Task: estimate the HSE result for Sn2GeO6 (P-421m).
Answer: computed direct gap Eg^dir 2.89 eV, bandgap calculated with spin–orbit coupling (SOC) 2.89 eV, theoretical density 6.76 g/cm³ and signed distance to the hull of all other phases (positive above) 36 meV atom⁻¹

Q: What does HSE give for Ba3BiO5 (No. 83)?
A: The computed direct gap Eg^dir is 1.17 eV and the bandgap calculated with spin–orbit coupling (SOC) is 0.25 eV.

Experimentally, AsB (zinc blende, F-43m) has a smallest direct gap of 4.12 eV (300 K, spectroscopic ellipsometry). Experimentally, AsB (zincblende, F-43m) has a band gap of 1.82 eV.
Task: estimate the HSE result for AsB (No. 186).
Answer: computed direct gap Eg^dir 3.34 eV and bandgap calculated with spin–orbit coupling (SOC) 1.82 eV

Q: What does HSE give for F2Sr2Te (No. 139)?
A: The computed direct gap Eg^dir is 3.47 eV and the bandgap calculated with spin–orbit coupling (SOC) is 3.09 eV.